MnIr5 [Cmmm]
functional: HSE
calculated band gap E_g: 0.00 eV

(010) RbKN4 surface [#12], slab thickness = 6.7 Å
functional: r²SCAN
calculated band gap E_g: 0.00 eV

(001) TaRh2 surface [#141], slab thickness = 17.9 Å
functional: HSE
calculated band gap E_g: 0.00 eV

Mn3Fe4Co [#25]
functional: r²SCAN
remark: doubtful: the cell isn't fully relaxed
calculated band gap E_g: 0.00 eV

CsKNa2Se2 [P21/m]
functional: HSE
calculated band gap E_g: 2.90 eV

(110) MgSnBi2 surface [#122], slab thickness = 7.1 Å
functional: HSEsol
calculated band gap E_g: 0.44 eV

CuAgGa4As2Te4 [#21]
functional: r²SCAN
calculated band gap E_g: 0.20 eV

LiAuH2 [R-3m], (11-20) surface, 11.0 Å film
functional: HSE
remark: doubtful: the k-points may have missed a band edge, or a crossing of bands
calculated band gap E_g: 1.60 eV

LaNiO6I [P312], (11-20) surface, 7.8 Å film
functional: r²SCAN+rVV10
calculated band gap E_g: 0.72 eV

WPt8 [I4/mmm], (001) surface, 7.8 Å film
functional: HSE
calculated band gap E_g: 0.00 eV

A15 V3Ir [#223]
functional: r²SCAN
calculated band gap E_g: 0.00 eV
experiment: band gap 0 eV (A15, a metal, no gap)

CdSnBeSe3 [P21/m]
functional: M11
calculated band gap E_g: 4.47 eV

(11-20) Li3YAs2 surface [#164], slab thickness = 12.6 Å
functional: vdW-DF3-opt2
calculated band gap E_g: 0.68 eV

(010) ZrTiSi4 surface [#2], slab thickness = 10.0 Å
functional: HSEsol
calculated band gap E_g: 0.00 eV

CsAg3Se2 [#12]
functional: sX-LDA
calculated band gap E_g: 0.86 eV

Cs2CuMnCl6 [#139]
functional: PBEsol+SOC
calculated band gap E_g: 0.00 eV

MgTi3O6, thin film exposing the (11-20) face, ~8 Å thick, indexed on the ordered crystal's axes, outermost O replaced by C
functional: HISS
calculated band gap E_g: 1.19 eV

Sn5S8Se2 [C2/m]
functional: HSE06+D3(BJ)
remark: doubtful: the k-points may have missed a band edge, or a crossing of bands
calculated band gap E_g: 1.74 eV
experiment: SnS1.6Se0.4 (alloy, P-3m1): band gap 1.9 eV (300 K, piezoreflectance)

Lu2VBiO8 [I-4]
functional: DD-r²SCANH
calculated band gap E_g: 4.14 eV

MgHfTiAg [#35]
functional: HSE
calculated band gap E_g: 0.00 eV

(100) Cd5SSe4 surface [#82], slab thickness = 9.5 Å
functional: HISS
calculated band gap E_g: 2.01 eV

(010) Rb2CaSn2Se4 surface [#12], slab thickness = 8.3 Å
functional: GGA-PBEsol
calculated band gap E_g: 1.17 eV

(11-20) Cs4KH5 surface [#166], slab thickness = 4.3 Å
functional: HSE
calculated band gap E_g: 3.14 eV

CoRh3As4P4 [P1]
functional: optPBE-vdW
calculated band gap E_g: 0.41 eV

(100) Mg2LaPd2 surface [#139], slab thickness = 6.2 Å
functional: r²SCAN+SOC
calculated band gap E_g: 0.00 eV

(010) Sr2N2Cl surface [#15], slab thickness = 8.1 Å
functional: HSE
calculated band gap E_g: 0.80 eV

FePt2Ni [I-4m2], (100) surface, 3.7 Å film
functional: r²SCAN
calculated band gap E_g: 0.00 eV

(11-20) Cs2PdTeO6 surface [#164], slab thickness = 12.8 Å
functional: r²SCAN
calculated band gap E_g: 1.87 eV

Rb3KZnP2 [#160]
functional: GGA-PBEsol
calculated band gap E_g: 0.84 eV

CaZnIn4 [#63]
functional: HISS
calculated band gap E_g: 0.00 eV

GaAlSe3 [#36]
functional: HSE06+D3(BJ)
calculated band gap E_g: 1.76 eV

CaAg3In [I4mm], (100) surface, 4.1 Å film
functional: HSE
calculated band gap E_g: 0.00 eV